{"formula": "rhombohedral Bi3SbTe6", "sg": "R-3m, no. 166", "xc": "r2SCAN+D3(BJ)", "remark": "doubtful: it includes the strain energy of another functional's geometry", "formation energy per atom [eV/atom]": -0.23}
{"formula": "cubic Mg2Ge", "xc": "vdW-DF-cx", "arithmetic mean of the Voigt and Reuss shear moduli [GPa]": 43.60, "Young's modulus E in the Hill approximation [GPa]": 102.4, "elastic stiffness c11 [GPa]": 112.8, "elastic stiffness c12 [GPa]": 22.08, "elastic stiffness c44 [GPa]": 42.47, "lab value": "shear modulus = 46.9 GPa (single crystal, isotropic average of measured single-crystal elastic constants), C11 = 118 GPa (single crystal, 298 K, adiabatic), C12 = 23 GPa, C44 = 46.5 GPa (sound velocities)"}
{"formula": "monoclinic Mg2ZnO3", "sg": "C2/m, no. 12", "case": "C2/m ordering, 50% unlike pairs", "xc": "DFT-r2SCAN", "formation energy per atom [eV/atom]": -2.55}
{"formula": "hexagonal HfC", "sg": "P6_3mc, no. 186", "xc": "HSE06@PBE", "calculated bandgap [eV]": 1.29}
{"formula": "tetragonal Ba2HfO4", "sg": "I4/mmm, no. 139", "xc": "DFT-PBE", "atomic volume [Å3/atom]": 17.1}
{"formula": "tetragonal YTaO4", "sg": "P-4m2, no. 115", "xc": "DFT-PBEsol", "formation energy per atom [eV/atom]": -3.36, "lab value": "YTaO4 (M' monoclinic, P2/c): formation enthalpy = -2067 kJ/mol (powder, 298 K, oxide melt solution calorimetry with literature oxide enthalpies)"}
{"formula": "Hf2NTe", "sg": "Pmm2", "xc": "MACE-MPA-0 (machine-learned potential)", "remark": "doubtful: it relaxed to a cell whose proportions differ from the given one's by over 8%", "arithmetic mean of the Voigt and Reuss shear moduli [GPa]": 42.44, "Young's modulus E in the Hill approximation [GPa]": 115.0, "Poisson's ratio ν_H in the Hill approximation": 0.354, "v_L (polycrystal) [km/s]": 4.022, "transverse wave speed c_T in a polycrystalline solid [km/s]": 1.909, "Θ_D (elastic) [K]": 245.0}
{"formula": "tetragonal BaHfZn2", "sg": "P4/mmm, no. 123", "xc": "DFT-r2SCAN", "compression modulus [GPa]": 56}
{"formula": "tetragonal MnCo7", "sg": "P4/mmm, no. 123", "case": "+4.5% [100] uniaxial strain", "xc": "PET-OMat-S (machine-learned potential)", "atomic volume [Å3/atom]": 11.2}
{"formula": "GaP", "sg": "R-3m", "xc": "PBE+D3", "atomic volume [Å3/atom]": 21.0, "lab value": "GaP (F-43m): volume = 20.24 Å³/atom (diffraction)"}
{"formula": "orthorhombic ZrMo2TiSi4", "sg": "Pmm2, no. 25", "xc": "DFT-PBEsol", "formation energy per atom [eV/atom]": -0.39}
{"formula": "Mn3Co3GaSn", "sg": "P4mm", "xc": "SevenNet-l3i5 (machine-learned potential)", "lowest zone-center optical phonon frequency (negative if imaginary) [cm⁻¹]": 99.42}
{"formula": "Fe5Co3Pt2", "sg": "P4/mmm", "xc": "DFT-PBEsol", "density of states N(E) averaged over approximately E_F ± 0.2 eV [states/eV per atom]": 0.755, "spin polarization P close to the Fermi level [%]": -57.37, "largest single-site spin moment (m_max) [μB]": 3.062}
{"formula": "hafnon (HfSiO4)", "case": "[100], [001] shear strain component = +3.38%", "xc": "PW91", "calculated minimum direct band gap [eV]": 5.612}
{"formula": "monoclinic ordered Ge0.25Si0.75O2", "sg": "C2, no. 5", "case": "+2.4% biaxial strain parallel to (001), zero out-of-plane strain", "xc": "PET-OMAD-S (machine-learned potential)", "ΔE vs. the undeformed cell [meV per atom]": 2.581, "mean in-plane normal stress in the tension-positive convention [GPa]": 1.127}
{"formula": "tetragonal Mn2NiPd", "sg": "P4/mmm, no. 123", "xc": "DFT-PBE", "density of states N(E) averaged over approximately E_F ± 0.4 eV [states/eV per atom]": 0.673, "largest single-site spin moment (m_max) [μB]": 3.454}
{"formula": "tetragonal Ge5HfN8", "sg": "I-4, no. 82", "xc": "PET-OMat-S (machine-learned potential)", "atomic volume [Å3/atom]": 12.4}
{"formula": "tetragonal MgCuO2", "sg": "P4mm, no. 99", "xc": "rev-vdW-DF2", "atomic volume [Å3/atom]": 13.1}
{"formula": "tetragonal AuZr2", "sg": "I4/mmm, no. 139", "case": "with the lattice vectors of CuZr2", "xc": "DFT (LDA)", "calculated bandgap [eV]": 0.00}
{"formula": "orthorhombic Pd3Au2InSn2", "sg": "Pmm2, no. 25", "xc": "DFT-PBEsol", "ρ [g cm⁻³]": 12.44, "nearest-neighbor distance averaged over all atoms [angstrom]": 2.804, "unit cell dimension a [angstrom]": 4.627, "unit-cell parameter b [angstrom]": 6.215, "lattice parameter c [angstrom]": 4.946, "⟨d_NN⟩ (In site, 12-fold coordination) [angstrom]": 2.978}
{"formula": "B20 CoGe", "xc": "DFT-PBEsol", "arithmetic mean of the Voigt and Reuss shear moduli [GPa]": 87.87, "Young's modulus E in the Hill approximation [GPa]": 227.5, "elastic stiffness c11 [GPa]": 287.6, "elastic stiffness c12 [GPa]": 133.2, "elastic stiffness c44 [GPa]": 95.80, "Poisson's ratio ν_H in the Hill approximation": 0.295}
{"formula": "hexagonal Rb3Cl2Br", "sg": "P-6m2, no. 187", "case": "+1.2% [0001] uniaxial strain", "xc": "PBE+D3(BJ)", "calculated minimum direct band gap [eV]": 4.178}
{"formula": "CuPt-ordered GaP0.5As0.5", "case": "with the lattice vectors of Al2PAs", "xc": "GFN1-xTB (tight binding)", "compression modulus [GPa]": 92}
{"formula": "Pb2SSe", "sg": "P4/mmm", "xc": "DFT-PBEsol", "formation energy per atom [eV/atom]": -0.53}